First-principles data

At the PBEsol level, beta-Sn-type InSb (with -1% equibiaxial strain applied parallel to (001)) shows a lattice parameter a of 5.750 Å and a cell length c of 3.192 Å.
At the SevenNet-l3i5 (machine-learned potential) level, the (110) surface of Mg4ZnO5 (I4/m) (9.4 Å film) shows a specific surface energy of 1.46 J/m².
According to HSE06, the (110) surface of galena (PbS) (Fm-3m) (6.4 Å film) has a work function of 4.42 eV. In the lab, PbS (Fm-3m) shows a work function of 4.8 eV.
According to PBEsol, delta′-Ti2N (I4_1/amd) has a density of states within about 0.4 eV of the Fermi energy of 0.493 states/eV per atom.
According to PBE, the Cu_Zn defect (site 2 of 2) in trigonal ordered Cd0.5Zn0.5O (P3m1) (1 in every 8 substituted) has a theoretical occupied-unoccupied gap of 0.000 eV.
At the HSE06 level, the (110) B1 CaTe surface (20.0 Å thick layer) shows a theoretical band gap E_g of 2.11 eV. In the lab, bulk CaTe (Fm-3m) shows an optical gap of 4.1 eV.
According to PBE+D3(BJ), a neutral Hf interstitial in HfTiS4 (P-3m1) (24-atom cell) has a theoretical occupied-unoccupied gap of 0.000 eV.
At the r2SCAN level, rhombohedral Sb (remark: doubtful) shows a density of states within about 0.2 eV of the Fermi energy of 0.056 states/eV per atom.
At the WC level, the (11-20) trigonal In2GaAs2Sb surface (P3m1) (8.6 Å thick layer) shows a theoretical band gap E_g of 0.96 eV.
According to SevenNet-l3i5+D3(BJ) (machine-learned potential), cubic K2TaNbO6 (Fm-3m) has an atomic volume of 13.0 Å³ per atom.
According to PBE, the (100) tetragonal ordered Hf0.5Ti0.5N surface (P4/nmm) (6.3 Å thick layer) has a mean nearest-neighbour distance of 2.076 Å, a slab thickness between the outermost nuclei of 4.625 Å and a closest atom–atom distance of 1.994 Å.
At the HSE06@PBE level, an ultrathin sheet of CdI2-type MgCl2 (layer count 1) shows an E_vac − E_CBM of 1.78 eV.
At the PBEsol level, the (010) monoclinic TaW surface (P2/m) (11.3 Å thick layer) shows a work function of 4.83 eV.
At the PBE level, tetragonal InBi (P4/nmm) (remark: doubtful) shows a density of states within about 0.2 eV of the Fermi energy of 0.281 states/eV per atom.
At the HSE06@PBE level, the (110) surface of zinc-blende GaP (F-43m) (3.8 Å film) shows an E_vac − E_CBM of 3.48 eV. As measured, it has an electron affinity of 3.45 eV (single crystal, (110) face, cleaved surface, approximate preliminary value, photoemission).
According to PBEsol, the Ge_Ga defect in tetragonal InGaAl2N4 (P-42m) (+1% biaxial strain in the (001) plane, 1/4 doping) has a theoretical max. energy gap near E_F of 1.764 eV and a theoretical occupied-unoccupied gap of 0.000 eV.